Formula & Space group & System & expt. & Method & Remark & Result \\
\hline
Co2PtCu & P4mm & - & - & DFT (PBEsol) & - & net magnetic moment 0.88 μB/atom \\
Mg$_5$Co$_6$Al & Immm & - & - & AM05 & doubtful: it includes the strain energy of another functional's geometry & formation energy 0.17 eV/atom \\
Mn$_6$Cu$_2$In & Immm & - & - & SOGGA11 & not the ground state; doubtful & volume 13.0 Å³/atom \\
VGe2 & P6222 & +2% biaxial strain in the (0001) plane & VGe2 (C40 (CrSi2 type), P6222): a = 4.806, c = 6.634 Å (metastable, synthesized at high pressure, X-ray powder diffraction) & DFT (r2SCAN) & - & lattice constant a 4.872 Å; lattice constant c 6.516 Å; density 7.296 g/cm³; mean distance to the nearest neighbour 2.587 Å; shortest distance from Ge to its first shell of neighbours 2.586 Å; longest distance from Ge to its first shell of neighbours 2.816 Å \\
PbS$_2$ (lead(IV) sulfide) & I4/mcm & - & - & DFT (PBEsol) & - & volume 22.9 Å³/atom \\
GeSn$_3$S$_5$Te$_3$ & P3m1 & - & - & r2SCAN+D3(BJ) & - & calculated band gap 0.00 eV \\
C4H12F4O2Te2Sn2 & P-1 & - & - & SevenNet-0+D3(BJ) (machine-learned potential) & - & volume 12.7 Å³/atom \\
C$_{10}$H$_8$N$_2$S$_2$ & P2$_1$/c & at 6 GPa & - & r2SCAN+D3(BJ) & doubtful & mean electron effective mass 0.91 m_e \\
MgIn$_2$SiO$_6$ & R$\bar{3}$ & - & - & DFT (PBEsol) & - & volume 10.3 Å³/atom \\
Ge$_3$SnC$_4$ & Pm & - & - & vdW-DF2 & doubtful: it includes the strain energy of another functional's geometry & formation energy 0.97 eV/atom \\
Sr$_2$ZrRuO$_6$ & I4/m & - & - & hybrid DFT (HSE06) & - & net magnetic moment 0.20 μB/atom \\
SnGe$_3$C$_2$ & P3m1 & - & - & hybrid DFT (HSE06) & doubtful: it includes the strain energy of another functional's geometry & formation energy 0.68 eV/atom \\
H$_4$MnP$_3$NS$_6$ & R3 & - & - & HISS & - & net magnetic moment 0.33 μB/atom \\
MoCl6 & P-31m & - & - & HSE06+D3 & - & mean electron effective mass 1.25 m_e \\
CuSbTe$_2$ (copper antimony ditelluride) & Cmmm & - & - & PET-MAD-S 1.6 (machine-learned potential) & - & formation energy 0.09 eV/atom \\
Cr$_4$TlGa & P4/nmm & - & - & DFT (LDA) & - & density of states within about 0.4 eV of the Fermi level 1.055 states/eV per atom; largest spin moment on one atom 0.000 μB \\
LaLuN$_2$ & P4/mmm & - & - & SCAN & - & density of states within about 0.2 eV of the Fermi level 0.043 states/eV per atom \\
SnS$_2$ (tin(IV) sulfide) & Fd$\bar{3}$m & at 2 GPa & - & DFT (PBEsol) & - & mean electron effective mass 0.36 m_e \\
Rh$_5$GaP & P4/mmm & - & - & MACE-MPA-0 (machine-learned potential) & - & bulk modulus 221 GPa \\
Ag$_2$Cu$_3$PdSn$_2$ & Pm & - & - & DFT (r2SCAN) & - & density of states within about 0.2 eV of the Fermi level 0.307 states/eV per atom \\
Mn$_2$NiZnC & P4/mmm & - & - & DFT (PBEsol) & - & density of states within about 0.2 eV of the Fermi level 0.720 states/eV per atom; spin polarisation near the Fermi level -55.65 %; shear modulus (Hill average) 55.17 GPa; Young's modulus (Hill average) 152.2 GPa; elastic constant C11 350.8 GPa; elastic constant C12 191.3 GPa \\
β-tetrathiafulvalene (C$_6$H$_4$S$_4$) & - & at 2 GPa & C6H4S4 (P-1) at ambient pressure: volume = 14.46 Å³/atom (100 K, diffraction) & r2SCAN+D3(BJ) & - & volume 12.6 Å³/atom \\
ZrCdAl$_2$ & P4/mmm & - & - & HSEsol+SOC & - & volume 17.9 Å³/atom \\
BaYLiS$_3$ & P2$_1$/m & - & - & DFT (LDA) & - & mean electron effective mass 0.44 m_e \\